According to GFN1-xTB (tight binding), a 2D sheet of WMoSe$_4$ (+3% biaxial strain in its plane) has an energy relative to the unstrained cell of 18.39 meV/atom and a mean in-plane stress, positive in tension of 2.919 N/m. At the DFT (PBE) level, Ta$_4$OsFe$_2$Ir (R$\bar{3}$m, rhombohedral) shows a volume of 16 Å³ per atom. At the rigid-ion Morse (force field) level, Mg$_2$GeSiO$_6$ (R3, rhombohedral) (R3 order with 100% unlike pairs) shows an energy relative to the R3 order with 25% unlike pairs of -11.91 meV/atom. According to DFT (r2SCAN), HfSiN$_2$O (P2$_1$, monoclinic) has a lowest optical phonon at the zone centre (negative if imaginary) of 113.0 cm⁻¹. According to SevenNet-0 (machine-learned potential), BaSrNb2O6 (P4/mmm) (at 10 GPa) has a volume of 13 Å³ per atom. According to PBE+D3(BJ), Mo$_4$SSe$_7$ (Pm, monoclinic) (-1.5% biaxial strain in the (001) plane) (remark: doubtful) has a mean electron effective mass of 0.47 electron masses. According to DFT (PBEsol), Ga$_3$Te$_2$S (P$\bar{3}$m1, trigonal) (remark: doubtful) has a density of states within about 0.2 eV of the Fermi level of 0.390 states/eV per atom. At the PW91 level, AuGaOS (P3m1, trigonal) (on the lattice of AgGaOS) shows a computed band gap of 0.0 eV. At the AM05 level, ZrMo$_3$N$_4$ (P$\bar{3}$m1, trigonal) (P3m1 order with 12% unlike pairs) shows a density of states within about 0.4 eV of the Fermi level of 0.403 states/eV per atom. At the Tersoff (force field) level, Ge$_3$Si (P3m1, trigonal) (+2.4% biaxial strain in the (0001) plane) (remark: without LO-TO splitting) shows a highest zone-center phonon frequency of 423 cm⁻¹. According to DFT-LDA, CrFe$_3$O$_6$ (R3, rhombohedral) has a volume of 9 Å³ per atom. According to DFT-LDA, SnGeSiO$_6$ (P2, monoclinic) (remark: doubtful) has a hole mass (harmonic mean over directions) of 2.672 m_e. According to PET-OMat-S (machine-learned potential), Pt$_3$Co$_5$Si$_8$ (Cm, monoclinic) has a lowest optical phonon at the zone centre (negative if imaginary) of 39.83 cm⁻¹. At the PBE0 level, Sc$_2$AlGaSiO$_8$ (Cm, monoclinic) shows a computed band gap of 6.2 eV. At the DFT (PBEsol) level, ScNbO4 (P-4m2) shows a density of 5.360 g/cm³, a mean distance to the nearest neighbour of 2.006 Å, a lattice constant a of 3.481 Å, a lattice constant c of 5.159 Å and a mean distance from the Sc site to its 4 nearest neighbours of 2.044 Å. At the DFT (r2SCAN) level, AuMnC$_2$O$_6$ (R$\bar{3}$, rhombohedral) (at 20 GPa) shows a computed band gap of 0.0 eV. According to DFT (r2SCAN), WP (P-6m2) (+2% uniaxial strain along [11-20]) has a density of states within about 0.2 eV of the Fermi level of 0.390 states/eV per atom and a mean Fermi velocity of 6.648 10⁵ m/s. According to SevenNet-l3i5 (machine-learned potential), Ga$_2$Al$_3$N$_5$ (R3m, rhombohedral) has an elastic constant C44 of 87.86 GPa. According to DFT (PBE), Pb2SnSe2Te (Immm) has a computed band gap of 0.0 eV. According to DFT (PBE), OsRuAs$_4$ (P2/m, monoclinic) (-1.5% uniaxial strain along [001]) has a lattice constant a of 5.507 Å, a lattice constant b of 3.031 Å, a lattice constant c of 6.152 Å, a density of 9.556 g/cm³, a mean distance to the nearest neighbour of 2.443 Å and a shortest distance from As to its first shell of neighbours of 2.440 Å. According to PET-MAD-S 1.6 (machine-learned potential), tausonite (SrTiO$_3$) has a volume of 12 Å³ per atom. Measurements on it find a volume of 11.91 Å³/atom (diffraction). At the PET-OMat-S (machine-learned potential) level, BaHfIr$_6$Si$_4$ (P6/mmm, hexagonal) shows a volume of 17 Å³ per atom. According to GFN1-xTB (tight binding), GaB$_3$N$_2$P$_2$ (Imm2, orthorhombic) (+1.6% biaxial strain in the (010) plane) has a lowest optical phonon at the zone centre (negative if imaginary) of -190.3 cm⁻¹. According to PBE+D3(BJ), MgHgTe$_{10}$ (C2/m, monoclinic) has a density of states within about 0.4 eV of the Fermi level of 0.333 states/eV per atom. At the PBEsol+SOC level, GaSb (F$\bar{4}$3m, cubic) (on the lattice of InSb) shows a computed band gap of 0.0 eV. Experimentally, unstrained GaSb (phase not stated) has a band gap of 0.67 eV (near room temperature). At the DFT (r2SCAN) level, InCu$_7$O$_4$ (P2/m, monoclinic) (+3% biaxial strain in the (100) plane, other dimensions held) shows a mean electron effective mass of 0.24 electron masses. At the r2SCAN+rVV10 level, InGaSe2 (P3m1) (+1.5% uniaxial strain along [11-20]) shows a computed band gap of 0.6 eV. According to DFT (r2SCAN), Ga$_2$AlAs$_2$Sb (Imm2, orthorhombic) (+2.25% uniaxial strain along [100]) has a volume of 25 Å³ per atom. According to r2SCAN+rVV10, Ag2CuSn (P3m1) (remark: doubtful) has a mean Fermi velocity of 9.497 10⁵ m/s. At the DFT (PBE) level, FeNi$_2$ (Cmmm, orthorhombic) (+1.5% biaxial strain in the (100) plane) shows a volume of 11 Å³ per atom. At the SevenNet-0 (machine-learned potential) level, CsTlPb$_2$F$_6$ (R3, rhombohedral) shows a lowest optical phonon at the zone centre (negative if imaginary) of 35.89 cm⁻¹. At the rev-vdW-DF2 level, a 2D sheet of Sn$_2$SSe shows a lattice constant a of 4.136 Å, a lattice constant b of 4.375 Å, a mean distance to the nearest neighbour of 2.680 Å and a height between the outermost atoms of 8.453 Å.